DFT results

With rVV10, we obtain for GeTe (Pnma) a G_Hill of 22.29 GPa, an E_VRH of 52.65 GPa and a Poisson's ratio (Voigt–Reuss–Hill average) of 0.181. Experiment gives GeTe (R3m) a shear modulus of 23.4 GPa (ultrasonic pulse-echo time of flight) and a Young's modulus of 50.9 GPa (resonant ultrasound spectroscopy at room temperature). Experiment gives GeTe (rhombohedral, R3m) a Poisson's ratio of 0.25 (ceramic, 300 K, derived from ultrasonic sound velocities).

With Stillinger-Weber (force field), we obtain for Cd4SSeTe2 (R3m) a G_Hill of 25.10 GPa, an E_VRH of 64.15 GPa, a C11 of 81.97 GPa, a C12 of 31.09 GPa, a C13 of 29.34 GPa and a C33 of 90.26 GPa.

With PET-MAD-S 1.6 (machine-learned potential), we obtain for ordered ZnSe0.25Te0.75 (I-42m) a G_Hill of 25.00 GPa, an E_VRH of 64.22 GPa, a C11 of 71.14 GPa, a C12 of 38.78 GPa, a C13 of 38.93 GPa and a C33 of 71.53 GPa.

With GFN1-xTB (tight binding), we obtain for rhombohedral BN a G_Hill of 78.96 GPa, an E_VRH of 195.9 GPa, a C11 of 838.7 GPa, a C12 of 238.8 GPa and a C13 of 1.21 GPa. Experimentally, BN (cubic, F-43m) has a shear modulus of 409 GPa. Experimentally, BN (α, P63/mmc) has a Young's modulus of 33.73 GPa (ceramic, 298 K, hot-pressed, perpendicular to pressing direction).

Calculations on AuCuSn8 (C222) with PET-OMat-S (machine-learned potential) yield a G_Hill of 10.69 GPa and an E_VRH of 29.83 GPa.

Calculations on Al2AsBi (P3m1) with r2SCAN meta-GGA yield a G_Hill of 32.29 GPa, an E_VRH of 81.50 GPa, a C11 of 104.2 GPa, a C12 of 37.12 GPa and a C13 of 26.50 GPa.

With MACE-MPA-0 (machine-learned potential), we obtain for Fe2PdNiB4 (Pm) a G_Hill of 94.14 GPa and an E_VRH of 248.8 GPa.

Calculations on GaAl2Sb2As (Cm) with SevenNet-l3i5 (machine-learned potential) yield a G_Hill of 20.56 GPa and an E_VRH of 54.43 GPa.

With SevenNet-0 (machine-learned potential), we obtain for InGa5P6 (R3) a G_Hill of 30.44 GPa, an E_VRH of 80.11 GPa, a C11 of 113.4 GPa, a C12 of 54.06 GPa, a C13 of 47.48 GPa and a C33 of 127.8 GPa.

Calculations on FeBiBr (Pmn2_1) with SevenNet-l3i5 (machine-learned potential) yield a G_Hill of 26.15 GPa and an E_VRH of 68.55 GPa.

With SevenNet-0 (machine-learned potential), we obtain for Cs2PbHgBr6 (P4/mmm) a G_Hill of 7.67 GPa, an E_VRH of 20.56 GPa, a C11 of 39.35 GPa, a C12 of 10.68 GPa, a C13 of 13.01 GPa and a C33 of 40.95 GPa.

With DFT (PBEsol), we obtain for Ba2OsInO6 (Fm-3m) (remark: not the ground state) a G_Hill of 81.11 GPa, an E_VRH of 207.9 GPa, a C11 of 284.8 GPa, a C12 of 96.02 GPa, a C44 of 73.29 GPa and a largest local spin magnetic moment μ_spin of 1.272 μ_B.

With DFT (PBE), we obtain for HfSi3O8 (Immm) a G_Hill of 137.9 GPa and an E_VRH of 347.1 GPa.

With MACE-MPA-0+D3(BJ) (machine-learned potential), we obtain for SbTaO4 (Cmmm) a G_Hill of 50.20 GPa, an E_VRH of 136.1 GPa, a Poisson's ratio (Voigt–Reuss–Hill average) of 0.356, a polycrystalline longitudinal sound velocity of 5.534 km s⁻¹, an isotropic aggregate VS of 2.616 km s⁻¹ and a Debye temperature ΘD from the average sound velocity of 365.1 K.

With PBE+D3(BJ), we obtain for 1T-HfSe2 (P-3m1) a G_Hill of 27.11 GPa, an E_VRH of 65.31 GPa, a C11 of 120.7 GPa, a C12 of 23.61 GPa and a C13 of 8.94 GPa.

Calculations on GaBAsSb (R3m) with MACE-MPA-0 (machine-learned potential) yield a G_Hill of 11.32 GPa, an E_VRH of 31.85 GPa, a C11 of 104.9 GPa, a C12 of 56.60 GPa, a C13 of 33.95 GPa and a C33 of 71.63 GPa.

With SevenNet-l3i5 (machine-learned potential), we obtain for LaRe3Si2 (P6/mmm) (remark: doubtful: it relaxed to a cell whose proportions differ from the given one's by over 8%) a G_Hill of 45.19 GPa, an E_VRH of 126.4 GPa, a C11 of 252.9 GPa, a C12 of 182.5 GPa, a C13 of 173.1 GPa and a C33 of 313.0 GPa.

Calculations on YScInN3 (P3m1) with r²SCAN+D3(BJ) yield a G_Hill of 114.3 GPa, an E_VRH of 285.9 GPa, a C11 of 369.2 GPa, a C12 of 113.7 GPa and a C13 of 97.39 GPa.

With rVV10, we obtain for ordered GeS0.5Se0.5 (Pmc2_1) a G_Hill of 16.39 GPa, an E_VRH of 41.36 GPa and a Poisson's ratio (Voigt–Reuss–Hill average) of 0.262.

With PET-OMAD-S (machine-learned potential), we obtain for AuAgAl (R3m) a G_Hill of 24.12 GPa, an E_VRH of 67.40 GPa, a C11 of 123.9 GPa, a C12 of 88.18 GPa, a C13 of 99.90 GPa and a C33 of 194.6 GPa.

Calculations on ordered Ga0.8Al0.2P (I-4) with GFN1-xTB (tight binding) yield a G_Hill of 37.26 GPa, an E_VRH of 94.79 GPa, a C11 of 111.8 GPa, a C12 of 44.22 GPa, a C13 of 51.94 GPa and a C33 of 104.0 GPa.

Calculations on MnFe4Co2 (Fmm2) with MEAM (force field) yield a G_Hill of 70.14 GPa and an E_VRH of 186.9 GPa.

Calculations on Cs4TlNbBr12 (R-3m) with SevenNet-l3i5 (machine-learned potential) yield a G_Hill of 3.18 GPa, an E_VRH of 8.32 GPa, a C11 of 11.44 GPa, a C12 of 4.77 GPa, a C13 of 4.86 GPa and a C33 of 13.46 GPa.

Calculations on OsFeSb3As (Pm) with SevenNet-l3i5 (machine-learned potential) yield a G_Hill of 44.03 GPa and an E_VRH of 116.8 GPa.